Simulation summary

Mn₄LiNaS₈ (space group F-43m, no. 216), at a pressure of 10 GPa / DFT-PBEsol / calculated bandgap energy 0.00 eV
LaH2F (space group P6/mmm) / WC / calculated bandgap energy 2.39 eV
NaI (sodium iodide) (space group Pm-3m, no. 221) / PET-OMat-S (machine-learned potential) / cell volume per atom 33.6 Å^3/atom [experimental value: NaI (Fm-3m): volume = 33.90 Å³/atom (diffraction)]
Ga2SeS (space group P-6m2), P-6m2 order with 33% unlike pairs / PBE+D3(BJ) / cell volume per atom 23.1 Å^3/atom
Ni₂Li₂TeO₆ (space group C2/m, no. 12) / PBE+U / lattice parameter a 5.286 Å / cell parameter along the b axis 8.942 Å / c 5.238 Å / β angle of the conventional unit cell 110.1 deg
Sn₃GeO₄ (space group Cm, no. 8), at a pressure of 8 GPa / rev-vdW-DF2 / volumetric change -14.73 %
HfSi₄C₅ (space group I-4, no. 82) / DFT-PBEsol / stiffness matrix element C13 151.8 GPa / stiffness matrix element C33 316.5 GPa / stiffness matrix element C44 132.8 GPa
MnCuO₂ (space group P-1, no. 2), under biaxial strain of +4.5% in the (001) plane / optB88-vdW / largest local spin magnetic moment μ_spin 3.575 μB [experimental value: unstrained MnCuO2 (triclinic, magnetically ordered, P-1): ordered moment = 3.05 μB (powder, for Mn, earlier neutron diffraction)]
Nb4AsP3 (space group C2), -2% uniaxial strain along [010] / DFT-PBE / lattice parameter a 4.801 Å / cell parameter along the b axis 11.27 Å / c 4.801 Å / density 6.899 g/cm³ / average nearest-neighbor distance ⟨dNN⟩ 2.539 Å / shortest Nb–neighbor distance in the first coordination shell 2.518 Å
AuCu2AsSe3S (space group Cm) / PET-OMAD-S (machine-learned potential) / cell volume per atom 21.4 Å^3/atom
Pt₂YKSb₂ (space group Pmm2, no. 25) / DFT-PBE / lattice parameter a 3.778 Å / cell parameter along the b axis 4.742 Å / c 8.187 Å / density 8.624 g/cm³ / average nearest-neighbor distance ⟨dNN⟩ 2.820 Å
Pt₃Ru₅ (space group Pmm2, no. 25), uniaxial [100] strain of +2% / PET-OMAD-S (machine-learned potential) / cell volume per atom 14.0 Å^3/atom
Mo₂W₂BP (space group P2₁, no. 4), uniaxial [100] strain of +0.5% / DFT-r2SCAN / cell volume per atom 14.1 Å^3/atom
SnGePb₄ (space group P3m1, no. 156) / DFT-r2SCAN / DOS within ~0.2 eV of EF 0.200 states/eV per atom / G_VRH 14.51 GPa / Young's modulus (Voigt–Reuss–Hill average) 38.18 GPa / stiffness matrix element C11 55.28 GPa / stiffness matrix element C12 22.41 GPa / stiffness matrix element C13 24.17 GPa
PdCs₂I₂F₄ (space group C2/m, no. 12), uniaxial [010] strain of -0.5% / DFT-PBEsol (remark: doubtful) / electron effective mass m* 0.20 m₀
FePtPdNi (space group Pmmm) / WC / net spin moment 1.15 μ_B/atom
CuTe (copper monotelluride), 2D sheet / DFT-r2SCAN / vacuum work function 4.65 eV
Ga₅InP₅As (space group P3m1, no. 156) / DFT-PBE / softest optical mode frequency at q = 0 (negative if unstable) 42.04 cm-1
CaTiO₃ (calcium titanate) (space group Amm2, no. 38) / DFT-HSE06 / calculated bandgap energy 3.76 eV [experimental value: CaTiO3 (perovskite, Pnma): band gap = 3.5 eV (approximate)]
TiHfGe₂O₈ (space group Immm, no. 71) / DFT-r2SCAN / cell volume per atom 10.4 Å^3/atom
KLi3H8N4 (space group I-4) / vdW-DF-C09 (remark: doubtful: it includes the strain energy of another functional's geometry) / formation enthalpy -0.61 eV per atom
Al₂GaInN₄ (space group P-42m, no. 111), shear strain of +2.25% between the [110] and [001] directions / r2SCAN+D3(BJ) / orientationally averaged effective hole mass (harmonic average) 0.532 m₀ / strain energy Es 2.636 meV per atom / shearing stress 3.205 GPa
Co₃Ru₃MoW (space group Pm, no. 6) / DFT-PBE / density 12.16 g/cm³ / average nearest-neighbor distance ⟨dNN⟩ 2.586 Å / lattice parameter a 5.308 Å / cell parameter along the b axis 4.235 Å / c 5.314 Å / β angle of the conventional unit cell 119.7 deg
GeSnO₄ (space group Cmmm, no. 65), ε = +3% along [010], all other strain components zero / DFT-PBEsol / strain energy Es 11.46 meV per atom / σ (uniaxial, tension positive) 11.29 GPa
InAlO3 (space group P63/mmc), at 9 GPa / DFT-PBE / volumetric change -4.374 %
NaAlO2 (space group Fd-3m) / DFT (LDA) / calculated bandgap energy 1.30 eV
AlGaP₂ (space group P3m1, no. 156) / DFT-PBEsol / orientationally averaged effective hole mass (harmonic average) 0.319 m₀
Li2MnCl4 (space group Fmmm), -1.5% biaxial strain in the (001) plane / DFT-PBEsol (remark: doubtful) / electron effective mass m* 6.36 m₀
indium monotelluride-II / MACE-MPA-0 (machine-learned potential) / cell volume per atom 31.2 Å^3/atom [experimental value: volume = 29.22 Å³/atom (diffraction)]
GaB2Sb3 (space group P3m1) / RPBE / cell volume per atom 22.9 Å^3/atom
WMo2 (space group P-3m1), -1.5% uniaxial strain along [0001] / LDA (VWN) / DOS within ~0.2 eV of EF 0.557 states/eV per atom / mean Fermi velocity ⟨vF⟩ 7.704 10⁵ m/s
Pb₂FeTaO₆ (lead iron tantalate) (space group P4/mmm, no. 123), under biaxial strain of +2.4% in the (001) plane / PET-OMat-S (machine-learned potential) (remark: not the ground state) / strain energy Es 14.20 meV per atom / ⟨σ∥⟩ (tension positive) 6.844 GPa